Calculated properties

| Formula | Symmetry | System | experimental value | Method | Remark | Average volume per atom [Å3/atom] |
|---|---|---|---|---|---|---|
| CdHgSeTe | No. 25 | - | - | PBE | - | 33.4 |
| ScGa2BN4 | No. 6 | - | - | LAK | - | 11.0 |
| Ti4CoNiCu2 | No. 99 | +3.6% biaxial strain in the (110) plane | - | SevenNet-l3i5 (machine-learned potential) | - | 14.6 |
| ordered Ta0.4Nb0.6N | No. 187 | - | - | PET-OMat-S (machine-learned potential) | - | 11.0 |
| SiO2 | P6222 | at 6 GPa | SiO2 (P6222) at ambient pressure: volume 13.23 Å³/atom (diffraction) | CHGNet 0.3.0 (machine-learned potential) | - | 13.4 |
| Zn2SSe | R-3m | - | - | LDA | - | 16.6 |
| InAlPAs | Pmm2 | at 2 GPa | - | PBE | - | 24.1 |
| hexagonal-diamond Ge | P63/mmc | -2.25% uniaxial strain along [11-20] | unstrained Ge (Fd-3m): volume 22.63 Å³/atom (298 K, diffraction) | Tersoff (force field) | - | 22.3 |
| Rb3GaP2 | No. 15 | - | Rb3GaP2 (Pbca): volume 34.77 Å³/atom (diffraction) | PET-OMat-S (machine-learned potential) | - | 42.4 |
| In4NAs3 | No. 25 | -2% biaxial strain in the (010) plane | - | CHGNet 0.3.0 (machine-learned potential) | - | 25.1 |
| AuSb2 | No. 225 | - | volume 24.57 Å³/atom (diffraction) | PBE | - | 27.7 |
| AlOCl | No. 59 | -2% uniaxial strain along [100] | unstrained AlOCl (Pmmn): volume 16.71 Å³/atom (diffraction) | PBE+D3(BJ) | - | 14.8 |
| SnPb4Si | P3m1 | at 3 GPa | - | PET-MAD-S 1.6 (machine-learned potential) | - | 34.0 |
| Ba3Ti2SnO9 | Cmmm | at 2.5 GPa | - | PBE | - | 13.4 |
| Ga3GdO6 | No. 8 | - | - | MACE-MPA-0 (machine-learned potential) | - | 12.6 |
| wurtzite AlN | No. 186 | - | volume 10.43 Å³/atom (diffraction) | optB88-vdW | - | 10.7 |
| ilmenite CoMnO3 | - | +3% uniaxial strain along [0001] | - | PET-OMat-S (machine-learned potential) | - | 10.3 |
| TaNbP2 | P4/mmm | - | - | PBE | - | 16.3 |
| Hf3ZrO8 | Pmm2 | -1.6% biaxial strain in the (100) plane | - | PBEsol | - | 10.7 |
| Pt2Si3 | No. 194 | - | - | SevenNet-0 (machine-learned potential) | - | 16.3 |
| LiAsF6 | No. 148 | - | - | PET-MAD-S 1.6 (machine-learned potential) | - | 13.3 |
| Hf2Zr2TiN5 | Immm | -2% biaxial strain in the (010) plane | - | PET-OMat-S (machine-learned potential) | - | 11.2 |
| Ga3PAs2 | No. 156 | - | - | LDA | - | 21.6 |
| CoNi3Si4 | No. 6 | -1.5% biaxial strain in the (010) plane | - | CHGNet 0.3.0 (machine-learned potential) | doubtful: it relaxed to a cell whose proportions differ from the given one's by over 8% | 11.9 |
| CuBiS3 | No. 161 | at 6 GPa | - | rev-vdW-DF2 | - | 19.1 |
| NaLiTa2O6 | No. 146 | - | - | SevenNet-l3i5 (machine-learned potential) | - | 11.7 |
| LaSi2TaO8 | No. 119 | at 2.5 GPa | - | r2SCAN | - | 11.7 |
| SrGa2TiO6 | No. 123 | - | - | PBEsol | - | 10.7 |
| Al3GaPAs3 | No. 25 | - | - | PBEsol | - | 22.2 |
| Hf2Ni3Si4 | No. 64 | - | - | MACE-MPA-0 (machine-learned potential) | - | 13.5 |
| Ti5Sn3 | No. 193 | - | volume 19.13 Å³/atom (diffraction) | BLYP | - | 20.1 |
| ordered GeS0.5Te0.5 | No. 8 | -1% biaxial strain in the (100) plane | - | PBEsol | - | 22.6 |